compound & symmetry & case & functional & remark & result & observed \\
\hline
GeTiO3 & P4mm & external pressure of 12 GPa & LDA & - & computed smallest direct gap 2.298 eV & - \\
ScMn2Al4 & I4/mmm & - & MACE-MPA-0 (machine-learned potential) & - & shear modulus (VRH average) 67.42 GPa; Hill Young's modulus EH 162.1 GPa; elastic constant C11 177.5 GPa; elastic constant C12 86.68 GPa; elastic constant C13 22.27 GPa; elastic constant C33 202.5 GPa & - \\
Cd3Zn3SSe5 & Cm & - & GW (G₀W₀@r2SCAN) & - & computed smallest direct gap 2.054 eV & - \\
C8H18P2O4 & C2/m & - & LDA & - & computed bandgap 3.91 eV & - \\
BaCdAu2As2 & P-3m1 & - & r²SCAN & - & enthalpy of formation -0.55 eV atom⁻¹ & - \\
ZnFeIr2 & Fm-3m & - & SOGGA & - & lowest zone-centre optic mode frequency (negative when imaginary) 153.9 1/cm & - \\
RhNiAgIn3 & Amm2 & under biaxial strain of +2% in the (001) plane, other dimensions fixed & SevenNet-0 (machine-learned potential) & - & E_strain 8.932 meV atom⁻¹; average of the two in-plane principal stresses (tension taken as positive) 3.788 GPa & - \\
Fe4O5 & I4/m & - & PBEsol & - & enthalpy of formation -1.05 eV atom⁻¹ & - \\
NiHf & Pm-3m & at the lattice parameters of NiTi & PBEsol & - & density of states N(E) averaged over approximately EF ± 0.2 eV 0.800 states/eV per atom; mean carrier speed at the Fermi energy 5.584 10⁵ m/s; maximum local spin moment 0.000 μ_B & - \\
Mg2AgGaTe3Se & Cm & Cm ordering, 50% unlike pairs & CAM-B3LYP & - & computed bandgap 4.02 eV & - \\
AlCo3 & R-3m & - & PBEsol & - & magnetization M 0.91 Bohr magnetons per atom & - \\
BaBiO3 & Pm-3m & - & HSE12 & - & atomic volume 16.4 Å^3/atom & BaBiO3 (C2/m): volume = 16.42 Å³/atom (diffraction) \\
Ag3Zn6Ga2BO12 & I222 & under biaxial strain of +2.25% in the (010) plane, other dimensions fixed & SOGGA11 & - & E_strain 8.074 meV atom⁻¹; average of the two in-plane principal stresses (tension taken as positive) 5.200 GPa & - \\
Hf2WSi3C6 & P3m1 & - & r²SCAN & - & atomic volume 12.6 Å^3/atom & - \\
Cu2CaSiS3Se & Cm & - & PBEsol & - & lowest zone-centre optic mode frequency (negative when imaginary) 49.49 1/cm & - \\
Cs3FeSe4 & I4/mmm & - & LDA & not the ground state & density of states N(E) averaged over approximately EF ± 0.2 eV 0.800 states/eV per atom; degree of spin polarisation around EF -33.45 %; maximum local spin moment 2.740 μ_B & - \\
Ca3GeO & Imma & +1% uniaxial strain along [100] & TASK & - & computed bandgap 0.86 eV & Ca3GeO (Imma): optical gap = 0.8 eV (from a Tauc plot for a direct gap, at room temperature, by diffuse reflectance, on a pressed powder) \\
SiSeS & Pccm & - & GLLB-SC & - & computed smallest direct gap 4.231 eV & - \\
C4H9Sb7 & P21/m & - & HSE06+D3(BJ) & - & enthalpy of formation 0.33 eV atom⁻¹ & - \\
YGeTaO6 & P312 & - & SCAN+rVV10 & - & atomic volume 12.1 Å^3/atom & - \\
Pb3ZnS4 & Pmn21 & - & HSE06 & - & computed bandgap 1.65 eV & - \\
D022 TaAl3 & - & - & r²SCAN & - & Debye temperature from elastic constants 534.9 K & - \\
TiNb6Pb & Amm2 & - & MACE-MPA-0 (machine-learned potential) & - & lowest zone-centre optic mode frequency (negative when imaginary) 83.99 1/cm & - \\
Ru2PtNiAl4 & P4mm & - & r²SCAN & - & density of states N(E) averaged over approximately EF ± 0.2 eV 0.367 states/eV per atom; shear modulus (VRH average) 102.3 GPa; Hill Young's modulus EH 262.7 GPa; elastic constant C11 300.4 GPa; elastic constant C12 162.0 GPa; elastic constant C13 134.1 GPa & - \\